DFT results

| crystal | space group | system | observed | functional | remark | result |
|---|---|---|---|---|---|---|
| tetragonal K2RhF4 | I4/mmm | - | - | DFT-r2SCAN | the magnetic order is undecided | maximum on-site magnetic moment 0.57 Bohr magnetons; magnetization 0.00 T |
| Sr2MgIrO6 | C2/m | - | - | DFT-HSE06 | - | computed Eg^dir 1.76 eV |
| cubic CaIrN | P213 | - | - | DFT-PBE | - | ΔEf -0.20 eV atom⁻¹ |
| Na2BaSiO4 | I-42m | - | - | DFT-r2SCAN | - | magnetization M 0.00 μ_B/atom |
| orthorhombic LiEuInS3 | Cmcm | - | - | r²SCAN+U, with Eu²⁺ and U = 5 eV | - | r2SCAN+U energy of the lowest unoccupied 4f state 10.2 eV; energy position of the topmost occupied 4f state from r²SCAN+U -0.2 eV |
| PbF2 | P63mc | - | PbF2 (Fm-3m): band gap 5.84 eV (298 K, reflectance) | r²SCANh | - | computed band gap Eg 5.32 eV |
| cubic Ti3HgO | Pm-3m | - | - | DFT-PBEsol | - | magnetization M 0.00 μ_B/atom |
| tetragonal WCoSi | P4122 | spin polarization neglected | - | DFT-r2SCAN | - | ΔEf -0.32 eV atom⁻¹ |
| rhombohedral CoF4 (cobalt(IV) fluoride) | R-3 | - | - | r²SCAN+U | - | density ρ 3.81 g/cc; energy relative to the most stable decomposition products 68 meV/atom |
| tetragonal Ca3BN3 | P4/mmm | - | - | DFT-r2SCAN | - | electronic contribution to the dielectric constant from r2SCAN 4.88 |
| trigonal MoAlSi | P3212 | spin polarization neglected | - | DFT-r2SCAN | - | computed band gap Eg 0.00 eV |
| hexagonal CsCoI3 | P63/mmc | - | - | DFT-PBE | - | magnetization M 0.00 μ_B/atom |
| orthorhombic Ba2MgO3 | Cmc21 | - | - | DFT-r2SCAN | - | bulk modulus B0 68 GPa |
| cubic NaBrO3 (sodium bromate) | P213 | - | optical gap 4.85 eV (single crystal, fundamental absorption, indirect transitions, optical absorption) | DFT-HSE06 | - | computed band gap Eg 6.35 eV |
| orthorhombic NaAlSi | Pnma | - | - | LAK | - | density ρ 2.24 g/cc |
| monoclinic Cs2Zn3TeS3 | Cm | - | - | r²SCAN+rVV10 | - | V/N 27.4 A^3/atom |
| orthorhombic Tl4(CO3)Cl2 | Amm2 | - | - | r²SCAN+rVV10 | - | magnetization M 0.00 μ_B/atom |
| tetragonal RbTl2VS4 | I-42m | - | - | DFT-PBE | - | ΔEf -0.81 eV atom⁻¹ |
| hexagonal Y6Pt7As5 | P-62m | - | - | DFT-r2SCAN | - | ΔEf -1.31 eV atom⁻¹ |
| triclinic Sr2FeRuO6 | P-1 | double counting: following, kelvin: 600 | - | PBEsol+DMFT at 600 K, paramagnetic | - | paramagnetic bandgap Eg calculated with DMFT 0.8 eV; maximum single-axis long-lived local moment of the paramagnetic phase from DMFT 4.6 Bohr magnetons; maximum instantaneous local moment along a single axis (DMFT) 4.64 Bohr magnetons |
| tetragonal Zr4Rh | I4/m | - | - | DFT-r2SCAN | - | V/N 20.8 A^3/atom |
| tetragonal AlAsO4 (aluminum orthoarsenate) | I-4 | - | - | r²SCAN0 | - | magnetization M 0.00 μ_B/atom |
| LaCrN2 | P4/mmm | - | - | DFT-PBE | - | V/N 13.3 A^3/atom |
| CaAuSi | Imm2 | - | - | DFT-PBE | - | density ρ 7.20 g/cc; energy relative to the most stable decomposition products -14 meV/atom; energy of cohesion 3.86 eV atom⁻¹; DOS at EF 0.31 per eV per atom |